Experiment gives Ni2ZrSn (Fm-3m) a volume of 15.45 Å³/atom (diffraction). Ni2ZrSn [Fm-3m] (compare: mixture) was studied in LDA, where its LDA equilibrium volume equals 14.68 Å3/atom and its LDA formation energy equals -0.563 eV/atom.